First-principles data

With HSE06, we obtain for Hf7Zr8GeO32 (space group P-42m) (no spin) an average volume per atom of 11.0 A^3/atom.
When KSbP2S6 (P21) is measured, the volume is 24.63 Å³/atom (293 K, diffraction). Calculations on KSbP$_2$S$_6$ (space group P1, #1) with r2SCAN yield an average volume per atom of 27.7 A^3/atom.
As measured, PbTe (Fm-3m) has a volume of 33.73 Å³/atom (diffraction). Calculations on PbTe (space group P6$_3$/mmc, #194) with r²SCAN+rVV10 yield an average volume per atom of 34.4 A^3/atom.
With r²SCAN+rVV10, we obtain for MgAl$_2$Se$_4$ (space group Fd-3m, #227) an average volume per atom of 22.0 A^3/atom.
Calculations on Li$_2$NiSi (space group P4$_2$/mmc, #131) with r2SCAN yield an average volume per atom of 11.4 A^3/atom.
Calculations on Ti$_3$Ni$_2$Al (space group Fd-3m, #227) with PBEsol yield an average volume per atom of 14.0 A^3/atom.
With HSE06, we obtain for Ge3P4 (space group Pnma) an average volume per atom of 27.2 A^3/atom.
With r²SCAN+U, we obtain for V$_3$O$_7$ (space group R3m, #160) an average volume per atom of 33.3 A^3/atom.